Task: estimate the GGA-PBE result for the manganese selenide MnSe (R-3m) (6 GPa).
Answer: net spin moment 0.00 Bohr magnetons per atom

Task: estimate the DFT-LDA result for Mo2SeTe3 (Pm) (-1% biaxial strain in the (001) plane).
Answer: average volume per atom 23.4 Å3/atom

Task: estimate the PET-MAD-S 1.6 (machine-learned potential) result for As2CCa2Sc2 (P-6m2) (under uniaxial strain of +2.4% in the [0001] direction).
Answer: elastic strain energy 4.668 meV atom⁻¹ and uniaxial stress (tension positive) 2.540 GPa

Q: What does GGA-PBE give for the cesium silver tantalum sulfide Cs2AgTaS4 (Fddd)?
A: The mh* (harmonic average over directions) is 1.804 m_e.

Task: estimate the revPBE result for Ag3BrCl2 (Immm).
Answer: electron band mass 0.26 m_e

Task: estimate the GGA-PBE result for the cadmium zinc selenide Cd2ZnSe3 (I-4m2).
Answer: average volume per atom 27.6 Å3/atom

Task: estimate the DFT-LDA result for HfZrWN3 (P3m1).
Answer: calculated VBM–CBM gap 0.00 eV

Q: What does PET-OMAD-S (machine-learned potential) give for CsF6KSi (F-43m)?
A: The average volume per atom is 17.5 Å3/atom.

Task: estimate the GGA-PBE result for cubic HfO2 (Fm-3m).
Answer: calculated lowest direct band-gap energy E_dir 3.796 eV
When HfO2 (phase not stated) is measured, the smallest direct gap is 5.9 eV.

Task: estimate the PET-MAD-S 1.6+D3(BJ) (machine-learned potential) result for PbSnP2 (R3m) (+4.5% biaxial strain in the (0001) plane) (remark: without LO-TO splitting).
Answer: highest phonon wavenumber at q = 0 (without LO–TO splitting) 362 cm-1

Task: estimate the GGA-PBE result for the rubidium magnesium indium phosphide RbMgInP2 (P-4m2).
Answer: electron band mass 0.19 m_e

Task: estimate the WC result for the bismuth scandium oxide BiScO3 (Pnma).
Answer: calculated lowest direct band-gap energy E_dir 2.798 eV

Q: What does r2SCAN+D3(BJ)-ATM give for ordered Zn1.5Cd0.5SnO4 (Pm) (under uniaxial strain of -3.6% in the [001] direction)?
A: The calculated VBM–CBM gap is 1.37 eV.

Task: estimate the MACE-MPA-0 (machine-learned potential) result for the lithium lead oxide Li6PbO5 (I4mm) (remark: without LO-TO splitting).
Answer: highest phonon wavenumber at q = 0 (without LO–TO splitting) 599 cm-1

Task: estimate the HSE result for ordered Cd0.5Hg0.5S0.5Te0.5 (P3m1) (under uniaxial strain of +1.2% in the [0001] direction).
Answer: calculated VBM–CBM gap 0.33 eV

Task: estimate the DFT-LDA result for ordered Sn0.5Ge0.25Si0.25O2 (P3).
Answer: electron band mass 0.64 m_e

Task: estimate the GGA-PBEsol result for the vanadium tungsten oxide VWO5 (Amm2).
Answer: ρ_calc 6.002 g/cm^3, mean nearest-neighbor separation 1.869 angstrom, lattice parameter a 3.723 angstrom, b-axis length 3.753 angstrom, lattice constant c 12.47 angstrom and mean V-site bond distance (CN = 5) 1.891 angstrom

Q: What does HSE06@PBE give for CdClHSe (P63mc)?
A: The calculated lowest direct band-gap energy E_dir is 2.627 eV.

Q: What does GGA-PBEsol give for the rubidium silver iodide Rb2AgI3 (P-3m1)?
A: The calculated lowest direct band-gap energy E_dir is 2.349 eV.

Task: estimate the AM05 result for HfO8Si3 (C2/m) (cell parameters taken from GeSi3O8).
Answer: calculated VBM–CBM gap 3.49 eV

Q: What does HSE06@PBE give for WMo3Te8 (Pmm2) (+0.5% uniaxial strain along [100])?
A: The calculated VBM–CBM gap is 1.10 eV.

Q: What does SevenNet-l3i5 (machine-learned potential) give for the barium titanium lead oxide Ba2TiPbO6 (P4/mmm)?
A: The bulk modulus B is 120 GPa.

Q: What does r²SCAN give for MgZn3O4 (P3m1) (+1% biaxial strain in the (0001) plane, other dimensions held)?
A: The mean nearest-neighbor separation is 1.987 angstrom, the minimum distance from Zn to its nearest neighbors is 1.988 angstrom and the distance from zinc to the furthest atom in its first coordination sphere is 2.001 angstrom.

Task: estimate the DFT-LDA result for the indium gallium phosphide In2GaP3 (C2221) (remark: doubtful: it includes the strain energy of another functional's geometry).
Answer: ΔHf -0.25 eV atom⁻¹

Task: estimate the HSE06@PBE result for ordered Mg0.5Zn0.5O (Cm) (under uniaxial strain of +4.5% in the [001] direction).
Answer: calculated lowest direct band-gap energy E_dir 3.467 eV
In experiments on Mg0.5Zn0.5O (alloy, P63mc), the band gap is 4.5 eV (film).

Task: estimate the GGA-PBEsol result for Ag2CaGeO4 (I-42m) (remark: without LO-TO splitting).
Answer: highest phonon wavenumber at q = 0 (without LO–TO splitting) 707 cm-1

Task: estimate the GGA-PBEsol result for double perovskite Ba2NaO6Os (remark: doubtful).
Answer: average volume per atom 13.9 Å3/atom
In the lab, Ba2NaO6Os (Fm-3m) shows a volume of 14.23 Å³/atom (diffraction).

Task: estimate the PBE+D3(BJ) result for SrInPb intermetallic (Pnma).
Answer: average volume per atom 31.8 Å3/atom

Q: What does GGA-PBEsol give for HfZrTi2O8 (Pm)?
A: The mh* (harmonic average over directions) is 4.151 m_e.

Task: estimate the r²SCAN result for CNNb2 (P4/nmm) (under uniaxial strain of -1.6% in the [001] direction).
Answer: lattice parameter a 3.147 angstrom, lattice constant c 8.792 angstrom, ρ_calc 8.081 g/cm^3, mean nearest-neighbor separation 2.184 angstrom, minimum distance from N to its nearest neighbors 2.217 angstrom and distance from nitrogen to the furthest atom in its first coordination sphere 2.225 angstrom

Task: estimate the PBE+U result for the rubidium lithium vanadium oxide Rb2Li3VO4 (Ibam).
Answer: net spin moment 0.20 Bohr magnetons per atom

Q: What does DFT-LDA give for geikielite (MgO3Ti)?
A: The static dielectric constant is 17.7.
Experiment gives MgO3Ti (R-3) a static permittivity of 16 (microwave circulator material).